## (110) ordered Rb0.8K0.2F surface (space group I4/m), slab thickness = 12.4 Å
SCAN+rVV10 results
ionization potential (IP): 5.80 eV

## MoVC2, (10-10) film, about 10 Å thick, with Ge for the outermost C
r2SCAN results
calculated band gap: 0.00 eV

## NiAs-type TiS, O substitutional on S (OS), 1/18 substitution
HSE06 results
D(E) averaged from about 0.4 eV below to about 0.4 eV above EF: 0.379 states/eV per atom

## GaMo2C MAX phase (space group P6_3/mmc)
r2SCAN results
average volume per atom: 13.2 Å³/atom

## Al3AgSc4 (space group Pmmm), neutral vacant Al site (VAl) (site 1 of 2), calculated in a cell of 32 atoms
r2SCAN+SOC results
D(E) averaged from about 0.4 eV below to about 0.4 eV above EF: 0.681 states/eV per atom

## (010) CoY3Te surface (space group P2_1/m), slab thickness = 11.6 Å
r2SCAN results
surface formation energy: 1.10 J/m²

## (010) ordered PbSe0.5Te0.5 surface (space group C2/m), slab thickness = 4.4 Å
BEEF-vdW results
remark: doubtful: it includes the strain energy of another functional's geometry
surface formation energy: 0.23 J/m²

## ZrLi2Rb2Te4 (space group C2), neutral Li on the Zr site (LiZr), calculated in a cell of 36 atoms
PBEsol results
remark: doubtful: the moment doesn't fit the electron count, so bands are partly filled on this k-mesh
total magnetic moment per cell: 0.749 μ_B
largest local spin magnetic moment μ_spin: 0.107 μ_B

## Ru6Ti5As (space group Immm)
PBEsol results
incompressibility: 239 GPa

## FePdSb4 (space group P21/c), (010) surface, 12.7 Å film
r2SCAN results
calculated band gap: 0.00 eV

## Rh2MnTi (space group P4/mmm)
PBEsol+DMFT results
largest long-lived d-shell local moment in the paramagnetic state: 4.025 μ_B
largest instantaneous d-electron local moment: 4.114 μ_B

## H8N2ClF (space group F-43m)
MS2 results
remark: doubtful: the cell and its end members may not have kept one structure
excess enthalpy over a mechanical mixture of P-43m H4NF and P-43m H4NCl: 41.84 meV/atom

## (100) tetragonal SrCsCl3 surface, slab thickness = 11.6 Å
r2SCAN+D3(BJ) results
calculated min. direct gap: 5.420 eV

## PtRu6 (space group R-3m)
HSE12s results
D(E) averaged from about 0.2 eV below to about 0.2 eV above EF: 0.900 states/eV per atom

## MgCdHgS3 (space group Imm2)
MS-PBEl results
remark: doubtful: it includes the strain energy of another functional's geometry
ΔHf: -0.71 eV per atom

## Nb2Sr2O7 (space group Cmcm)
PBEsol results
ΔHf: -3.05 eV per atom

## (010) Si2CGe surface (space group Cm), slab thickness = 10.0 Å
PBEsol results
conduction band minimum below the vacuum level: 4.37 eV

## Ag7Cu (space group I4/mmm), neutral Cu vacancy, 32-atom cell
PBEsol results
D(E) averaged from about 0.4 eV below to about 0.4 eV above EF: 0.280 states/eV per atom

## (010) ZnHg2Te3 surface (space group Cc), slab thickness = 20.3 Å
r2SCAN results
conduction band minimum below the vacuum level: 4.43 eV

## CeRu2Ge2 (space group I4/mmm), neutral Ge-on-Ru antisite, 25-atom cell, from the pure elements
r2SCAN results
remark: doubtful: it includes the strain energy of another functional's geometry
E_f: 2.15 eV

## ordered MgBr0.5I1.5 (space group Pm), two-dimensional (2D) nanosheet, 1 layer thick
r2SCAN+D3(BJ) results
directionally averaged hole effective mass (harmonic mean): 0.507 m₀

## In4RhSc5 (space group P4/mmm)
PET-OMat-S (machine-learned potential) results
ΔHf: -0.56 eV per atom

## wurtzite InAs (space group P63mc), Bi substituting for In, 1 in 18
HSE06 results
calculated largest gap near EF: 0.365 eV
calculated energy gap between occupied and unoccupied states: 0.365 eV
largest local spin magnetic moment μ_spin: 0.000 μ_B
experiment: InAs (wurtzite, P63mc): band gap = 0.44 eV (nanostructure, 300 K, polarized photocurrent spectroscopy)

## TaZrAlO6 (space group P4_2nm), neutral vacant Ta site (VTa), calculated in a cell of 36 atoms
PBEsol results
remark: doubtful: the moment doesn't fit the electron count, so bands are partly filled on this k-mesh
total magnetic moment per cell: 4.866 μ_B
largest local spin magnetic moment μ_spin: 0.905 μ_B